Computed values

At the LDA level, Co$_3$Ag$_3$Sn$_2$ (P4mm) (pressure: 10 GPa) shows a net magnetization of 0.1 Bohr magnetons per atom.
According to rVV10, Au$_2$Bi$_2$PNCl$_2$ (R3m) has a density of states within about 0.2 eV of the Fermi energy of 0.333 states/eV per atom.
According to r2SCAN+rVV10, GeSSe (P3m1) (+0.5% uniaxial strain along [1-100]) has a volume of 21 Å³ per atom.
At the PET-OMat-S (machine-learned potential) level, wurtzite GaN (P63mc) shows a compression modulus of 171 GPa. In the lab, it shows a bulk modulus of 203 GPa (wurtzite).
According to PBEsol, CuAl3 (P4/mmm) has a cell length a of 2.782 angstrom, a lattice parameter c of 7.627 angstrom, a ρ$_{calc}$ of 4.066 g/cm^3 and an average nearest-neighbor distance of 2.644 angstrom.
At the PBEsol level, TaNb$_5$N$_6$ (C2/m) ((001) in-plane biaxial strain of -1%) shows a distance from nitrogen to the furthest atom in its first coordination sphere of 2.298 angstrom and an ε$_{zz}$ (z normal to the (001) plane) of 0.715 %.
According to PBEsol, GeSi$_4$C (P3m1) ((0001) in-plane biaxial strain of -2%) has a theoretical bandgap energy of 0.0 eV.
According to revTPSS, FeCo$_2$CSn (P4/mmm) (under +3.38% shear between [001] and [110]) has a density of states within about 0.2 eV of the Fermi energy of 0.477 states/eV per atom, a spin polarization around the Fermi energy of 11.39 % and a maximum spin magnetic moment on a single atom of 1.499 Bohr magnetons.
According to HSEsol, Al$_6$P$_5$As (Cm) (at the lattice parameters of Ga$_6$P$_5$As) has a theoretical smallest valence-to-conduction band gap at the same k-point of 2.486 eV.
At the rigid-ion Morse (force field) level, ordered Ge$_{0.5}$Si$_{0.5}$O$_2$ (P321) shows a volume of 18 Å³ per atom.
According to PBEsol, ilmenite-type calcium metastannate (pressure: 3 GPa) has a cell length a of 5.483 angstrom, a lattice parameter c of 15.07 angstrom, a ρ$_{calc}$ of 5.250 g/cm^3, an average nearest-neighbor distance of 2.094 angstrom, a distance from oxygen to the closest atom in its first coordination shell of 2.052 angstrom and a distance from oxygen to the furthest atom in its first coordination sphere of 2.420 angstrom. Measurements on CaSnO3 (R-3) at ambient pressure find a = 5.487, c = 15.287 Å (diffraction). Measurements on CaSnO3 (perovskite type, Pnma) at ambient pressure find a density of 5.572 g/cm³ (X-ray cell volume).
At the PET-MAD-S 1.6 (machine-learned potential) level, B$_5$AlN$_6$ (R3) (+2% uniaxial strain parallel to [0001]) shows a volume of 7 Å³ per atom.
According to PBEsol, hexagonal tungstia (P6/mmm) has a volume of 15 Å³ per atom. In experiments on it, the volume is 14.99 Å³/atom (diffraction).
At the GFN1-xTB (tight binding) level, InGa4AlN6 (Cm) (+1% biaxial strain in the (010) plane) shows a strain energy per atom of 1.528 meV atom⁻¹ and a mean in-plane stress σ$_∥$ (positive = tensile) of 1.798 GPa.
At the r2SCAN level, Al4C2Si (R3m) shows a density of states within about 0.2 eV of the Fermi energy of 0.377 states/eV per atom.
At the revPBE level, MoRu$_9$ (P$\bar{6}$m2) ((0001) in-plane biaxial strain of -1.5%) shows a density of states within about 0.2 eV of the Fermi energy of 0.851 states/eV per atom.